Within r2SCAN, In2Ga2P3As (R3m, no. 160) (uniaxially strained by +3% along [0001]) is found to have a mean transverse strain of -0.598 %.
Within PET-OMat-S (machine-learned potential), ordered Cd0.2Hg0.8Se (I-4m2, no. 119) is found to have a volume of 30.6 Å³ per atom.
Mn2Ir4HgGe (R-3m) (-3% biaxial strain in the (0001) plane) was studied in r2SCAN, where its calculated band gap equals 0.00 eV.
Mo2FeB2 (P4/mbm) (+2% uniaxial strain along [100]) was studied in PBEsol, where its net moment equals 0.35 μB per atom.
Within PBEsol, CrNbCSi (R3m) (+2% biaxial strain in the (0001) plane) is found to have a net moment of 0.14 μB per atom.
ZrMoN2 (P-6m2) was studied in PBEsol, where its volume equals 12.5 Å³ per atom.
An ultrathin sheet of germanium(II) sulfide (GeS) was studied in r2SCAN, where its ionization potential equals 4.71 eV.
ordered Sn1.5Ge0.5C (P63mc, no. 186) was studied in rev-vdW-DF2, where its density of states within about 0.4 eV of the Fermi level equals 0.209 states/eV per atom.
AgBSi (P63/mmc, no. 194) was studied in PBEsol, where its volume equals 13.7 Å³ per atom.
Within PBEsol, Sn2WO5 (C2/m, no. 12) is found to have a calculated smallest direct gap of 2.552 eV.
Within r2SCAN, niobium monophosphide (NbP) (I41md, no. 109) is found to have a lattice constant a of 3.336 Å, a lattice constant c of 11.46 Å, a density of 6.452 g/cm³ and a mean distance to the nearest neighbour of 2.539 Å. When NbP (I41md) is measured, a = 3.334, c = 11.378 Å (β, NbAs type) and the density is 6.48 g/cm³ (β).
beta-silver aluminium oxide (under 8 GPa) was studied in optB88-vdW, where its calculated smallest direct gap equals 1.224 eV.
Within r2SCAN, rhodium aluminide (RhAl) (P-6m2, no. 187) is found to have a density of states within about 0.2 eV of the Fermi level of 0.663 states/eV per atom and a mean Fermi velocity of 5.354 10⁵ m/s.
ordered Si0.5Sn0.5 (R-3m, no. 166) (biaxially strained by -1% in the (11-20) plane) was studied in PBEsol, where its volume equals 26.5 Å³ per atom.
An ultrathin sheet of PtPdSe2S2 was studied in PBE, where its lattice constant a equals 5.614 Å, its lattice constant b equals 5.741 Å, its mean distance to the nearest neighbour equals 2.305 Å, its height between the outermost atoms equals 1.398 Å, its shortest distance from Pt to its first shell of neighbours equals 2.322 Å and its longest distance from Pt to its first shell of neighbours equals 2.451 Å.
Within PET-OMat-S (machine-learned potential), lithium metaniobate (LiNbO3) (P21/c, no. 14) (uniaxially strained by +1% along [010]) is found to have a volume of 12.6 Å³ per atom. As measured, unstrained LiNbO3 (R3c) has a volume of 10.62 Å³/atom (diffraction).
Li2PbGeTe4 (I-4, no. 82) was studied in SevenNet-0+D3(BJ) (machine-learned potential), where its energy of formation equals -0.43 eV per atom.
Within r2SCAN, Li2Pd (P6/mmm, no. 191) is found to have a lowest optical phonon at the zone centre (negative if imaginary) of -111.9 cm⁻¹.
Within PBE0@PBE, CsZnAs3O6 (R3, no. 146) is found to have a calculated smallest direct gap of 5.126 eV.
Within PBEsol, MgCuMn4O8 (F-43m) is found to have a net moment of 0.64 μB per atom.
Within PBE, K4ZnSbAs (R3m) is found to have a mean electron mass of 0.23 electron masses.
Ga4InAs5 (R3m) was studied in PBE+D3(BJ), where its energy of formation equals -0.29 eV per atom.
LiCaCu4 (Cmmm, no. 65) (biaxially strained by +0.5% in the (100) plane) was studied in MACE-MPA-0 (machine-learned potential), where its energy relative to the unstrained cell equals 0.183 meV/atom and its mean in-plane stress, positive in tension equals 0.365 GPa.
Within CHGNet 0.3.0 (machine-learned potential), spinel zinc thiochromite is found to have a volume of 18.0 Å³ per atom. Measurements on it find a volume of 17.78 Å³/atom (diffraction).